DFT results

formula & symmetry & system & method & remark & result & measured \\
\hline
wurtzite InN & P63mc & +1% biaxial strain in the (0001) plane & MACE-MPA-0 (machine-learned potential) & without LO-TO splitting & highest-frequency Γ mode without LO–TO splitting 540 cm^-1 & InN (F-43m): highest zone-centre phonon = 457 cm⁻¹ (film, Raman scattering) \\
Ge$_2$HfO$_5$Zn & P3m1, no. 156 & - & rVV10 & - & a 3.250 angstrom; c-axis length 14.97 angstrom; mass per unit volume 5.687 g cm⁻³; mean nearest-neighbour (NN) spacing 2.046 angstrom & - \\
MgNbO$_6$Ta & P$\bar{4}$2$_1$m, no. 113 & (001) biaxial strain, ε = -2.4% & PET-OMat-S (machine-learned potential) & - & average volume per atom 11 Å3/atom & - \\
KCu4As2 & R-3m & +3% biaxial strain in the (0001) plane, other dimensions held & PW91 & - & calculated energy band gap 0.0 eV & - \\
GeRu$_2$Si & P2$_1$, no. 4 & - & MACE-MPA-0 (machine-learned potential) & - & Voigt–Reuss–Hill shear modulus 98.70 GPa; E$_{VRH}$ 247.1 GPa; isotropic Poisson ratio (VRH) 0.252; isotropic aggregate V$_P$ 5.742 km/s; polycrystalline shear wave velocity 3.309 km/s; θ$_D$ from elastic constants 454.4 K & - \\
AlGaInP$_3$ & P3m1, no. 156 & (11$\bar{2}$0) biaxial strain, ε = +0.75% & PBEsol & - & calculated smallest direct gap 1.102 eV & - \\
AgHf$_2$ & I4/mmm, no. 139 & 1.5 GPa & rev-vdW-DF2 & without LO-TO splitting & highest-frequency Γ mode without LO–TO splitting 162 cm^-1 & - \\
wurtzite FLi & - & 6 GPa & SevenNet-l3i5 (machine-learned potential) & - & average volume per atom 9 Å3/atom & FLi (Fm-3m) at ambient pressure: volume = 8.17 Å³/atom (diffraction) \\
GaSb-I & - & - & PET-MAD-S 1.6 (machine-learned potential) & - & bulk modulus K 49 GPa & bulk modulus = 57.4 GPa (single crystal, 302 K, from single-crystal elastic constants) \\
Cd$_5$S$_3$Se$_2$ & R3m, no. 160 & +2% equibiaxial strain in (0001), other strain components zero & optB86b-vdW & - & calculated smallest direct gap 0.553 eV & - \\
CsO$_{12}$Os$_4$Rb & I$\bar{4}$m2, no. 119 & - & SevenNet-0 (machine-learned potential) & doubtful & formation energy from the elements -1.2 eV/atom & - \\
AlAuO$_4$Zn & R3m, no. 160 & 8 GPa & LDA & - & average volume per atom 11 Å3/atom & - \\
AlN$_3$ScY & P3m1, no. 156 & - & PBE & - & c$_{13}$ 87.01 GPa; c$_{33}$ 410.9 GPa; c$_{44}$ 113.0 GPa; isotropic Poisson ratio (VRH) 0.258; isotropic aggregate V$_P$ 8.315 km/s; polycrystalline shear wave velocity 4.748 km/s & - \\
wurtzite AlAs & P6$_3$mc, no. 186 & (0001) biaxial strain, ε = +1% & PBE & - & lowest q = 0 optical phonon frequency ν$_{opt}$ (minus sign if imaginary) 71.15 cm^-1; mean high-frequency relative permittivity 9.580; zero-frequency electronic refractive index (directional average) 3.095 & unstrained AlAs (F-43m): refractive index = 3 (at 900 nm); unstrained AlAs (phase not stated): electronic permittivity = 8.16 (printed as refractive index squared) \\
LiCrS2 & C2/m & +0.8% biaxial strain in the (001) plane & r²SCAN & - & net spin moment 0.0 μB/atom & - \\
Pb3ZrNb2O9 & Cmmm & +2.4% biaxial strain in the (001) plane, other dimensions held & PBEsol & - & electronic DOS in a window of about ±0.4 eV centered on the Fermi energy 0.333 states/eV per atom; strain energy 20.17 meV/atom; direction-averaged in-plane stress σ$_{ip}$ (positive for tension) 9.239 GPa & - \\
wurtzite GaAs & P63mc & +2.4% uniaxial strain along [11-20] & PBE & - & mean lateral strain ε$_{lat}$ -0.496 % & - \\
ZrTa3Nb4N8 & P3m1 & +1% biaxial strain in the (0001) plane & r²SCAN & - & a 3.014 angstrom; c-axis length 22.29 angstrom; mass per unit volume 10.59 g cm⁻³; mean nearest-neighbour (NN) spacing 2.216 angstrom; shortest Nb nearest-neighbour distance 2.187 angstrom; maximum first-shell Nb–neighbour separation r$_{max}$ 2.242 angstrom & - \\
Zn4SeS3 & P-43m & - & PET-OMat-S (machine-learned potential) & - & Voigt–Reuss–Hill shear modulus 32.40 GPa; E$_{VRH}$ 83.46 GPa; c$_{11}$ 92.57 GPa; c$_{12}$ 52.14 GPa; c$_{44}$ 44.45 GPa; isotropic Poisson ratio (VRH) 0.288 & - \\
m-HfO$_2$ & - & +1.5% uniaxial strain parallel to [010] & vdW-DF-cx & - & electron effective mass m* 1.24 m_0 & - \\
Cd$_4$S$_3$Se & P3m1, no. 156 & (0001) biaxial strain, ε = -0.5% & PET-OMat-S (machine-learned potential) & - & strain energy 0.353 meV/atom; direction-averaged in-plane stress σ$_{ip}$ (positive for tension) -0.421 GPa & - \\
Ga$_2$Li$_2$Se$_3$Te & R3m, no. 160 & - & PBE+D3(BJ) & - & mass per unit volume 4.806 g cm⁻³; mean nearest-neighbour (NN) spacing 2.570 angstrom; a 3.698 angstrom; c-axis length 45.33 angstrom; mean distance between the lithium site and the 4 closest atoms 2.625 angstrom & - \\
BRuY & P$\bar{6}$2m, no. 189 & - & PBE & doubtful: it includes the strain energy of another functional's geometry & formation energy from the elements -0.2 eV/atom & - \\
GeTaW & P3m1, no. 156 & - & PBE & - & average volume per atom 18 Å3/atom & - \\